DFT results

crystal & space group & case & functional & remark & result & lab value \\
\hline
BN & P63/mmc & - & HSE06 & - & calculated direct band gap 5.42 eV & BN (hexagonal (h-BN), P63/mmc): smallest direct gap = 6.4 eV (film, 300 K, photocurrent spectroscopy) \\
orthorhombic Y2AlSe & Cmcm & - & r2SCAN & - & G 46 GPa; Young's modulus E 114 GPa & - \\
monoclinic Cd2Ge2AsP3 & C2 & - & r2SCAN+rVV10 & - & magnetic moment 0.00 μB/atom & - \\
monoclinic Li2Mg3Si2 & P2/m & - & r2SCAN & - & G 45 GPa; Young's modulus E 105 GPa & - \\
IrGe4 & P3121 & interstitial O & r2SCAN & - & O binding energy (one added atom) 1.60 eV; relaxation volume of one O interstitial 7.7 Å^3; O-induced change in net cell magnetic moment (one atom added) 0.00 μ_B & - \\
cubic Sc3MoN4 & I-43m & - & r2SCAN & - & V/N 10.9 Å³ per atom & - \\
monoclinic TlV2Te4 & C2/m & - & r2SCAN+rVV10 & - & E_form -0.48 eV per atom & - \\
trigonal Ca2GdO3 & P-3m1 & - & r2SCAN & - & V/N 14.0 Å³ per atom & - \\
ScAlGe & Cmcm & - & r2SCAN & - & E_form -0.64 eV per atom & - \\
tetragonal ordered InSb0.5P0.5 & P-4m2 & - & HSE06+D3 & - & calculated direct band gap 0.53 eV; calculated E_g^SOC 0.34 eV; calculated density 5.50 g cm⁻³; energy above the convex hull of competing phases 53 meV atom⁻¹ & - \\
ZrMnGe & Pnma & (101) surface & r2SCAN & - & work function φ 3.59 eV & - \\
akermanite dicalcium magnesium disilicate & - & - & r2SCAN & - & V/N 12.7 Å³ per atom & volume = 12.81 Å³/atom (diffraction) \\
orthorhombic Mg2Pd5Cd & Pbam & - & r2SCAN & - & calculated density 9.12 g cm⁻³; energy above the convex hull of competing phases 2 meV atom⁻¹; cohesive energy 3.68 eV per atom; N(E_F) 0.34 per eV per atom & - \\
LaAuSb & P63/mmc & (10-14) surface & r2SCAN & on (10−14), C next to La, H to Au and La & kinetic barrier to dissociation of surface-bound CH4 with the r2SCAN meta-GGA 1.21 eV; CH4 dissociation barrier starting from the gas-phase molecule at the r2SCAN level 0.929 eV; r2SCAN energy of CH4 fragments coadsorbed on neighboring sites 0.55 eV; CH4 dissociation TS energy (r2SCAN) 0.93 eV & - \\
alpha-pentatantalum trisilicide & - & Cl interstitial defect (Cl_i) & r2SCAN & - & Cl binding energy (one added atom) -4.51 eV; relaxation volume of one Cl interstitial 19.9 Å^3; Cl-induced change in net cell magnetic moment (one atom added) 0.00 μ_B & - \\
defect chalcopyrite mercury gallium selenide & I-4 & - & HSE06 & - & calculated direct band gap 1.90 eV & smallest direct gap = 1.95 eV (thiogallate, 300 K, optical) \\
orthorhombic FePt5 & Cmmm & (131)-oriented surface & RPBE & - & DFT (RPBE) adsorption energy for H* -0.35 eV & - \\
orthorhombic Ir2Si & Pnma & single arsenic impurity atom & r2SCAN & - & ΔH_sol(As) 0.33 eV; dissolution energy of arsenic at saturation 1.16 eV; As impurity relaxation volume Ω_rel 3.2 Å^3 & - \\
chalcopyrite CuGaS2 & I-42d & (110) surface & r2SCAN+rVV10 & - & electron affinity E_ea calculated with a semilocal XC functional 3.97 eV; ionisation potential from a semi-local functional 5.38 eV & - \\
orthorhombic SrCu2Ga3 & Cmcm & - & r2SCAN+rVV10 & - & incompressibility 82 GPa & - \\
orthorhombic CaNiIn2 & Cmcm & (010)-oriented surface, no spin & r2SCAN & - & work function φ 2.76 eV & - \\
monoclinic GdSb2O4I & P21/c & - & r2SCAN & - & E_form -2.06 eV per atom & - \\
rhombohedral CdAlSbTe & R3m & - & derived from HSE06, and from the study of doping limits (r2SCAN, against HSE06's band edges) & - & separation of the n-type and p-type Fermi-level pinning energies 1.17 eV & - \\
Ho2NiSi3 & Fmmm & - & r2SCAN & 4f moments left out & magnetic moment 0.00 μB/atom & - \\